Calculated properties

[r2SCAN] TaMoC2 (#12): ΔE_f = -0.32 eV per atom
[SevenNet-0 (machine-learned potential)] InGa3As2Sb2 (#35): ΔE_f = -0.20 eV per atom
[PBE] In4Ga3N6As (R3m): ΔE_f = -0.09 eV per atom
[PET-OMat-S (machine-learned potential)] PtNiAuZn (#216): ΔE_f = -0.19 eV per atom
[optB86b-vdW] PbSnSSe (#25): ΔE_f = -0.56 eV per atom
[AM05] Zr4V4W3Re (C2/m): ΔE_f = -0.15 eV per atom
[PBE] LiBiSe3 (#167): ΔE_f = -0.24 eV per atom
[optB86b-vdW] PtAuSn2 (P-3m1): ΔE_f = -0.38 eV per atom
[PBEsol] SiSn (#186): ΔE_f = 0.15 eV per atom
[vdW-DF] Li2H2AsCl (Pmm2) (remark: doubtful: it includes the strain energy of another functional's geometry): ΔE_f = -0.71 eV per atom
[SevenNet-0 (machine-learned potential)] BaSrZrTiO6 (#47): ΔE_f = -3.19 eV per atom
[PBEsol] Sn2Ge3Si3 (R3m): ΔE_f = 0.10 eV per atom
[optB88-vdW] Ba2LaNi3O7 (#47) (remark: doubtful: it includes the strain energy of another functional's geometry): ΔE_f = -2.17 eV per atom
[LDA] PbWS2Se2 (#8) (remark: doubtful: it includes the strain energy of another functional's geometry): ΔE_f = -0.30 eV per atom
[r²SCAN+D3(BJ)] gamma-HAlO2 (#36) (remark: doubtful: it includes the strain energy of another functional's geometry): ΔE_f = -2.57 eV per atom [observed: formation enthalpy -995.3 kJ/mol (powder, high-temperature oxide-melt calorimetry)]
[PBE] TlBiSSe (#12): ΔE_f = -0.43 eV per atom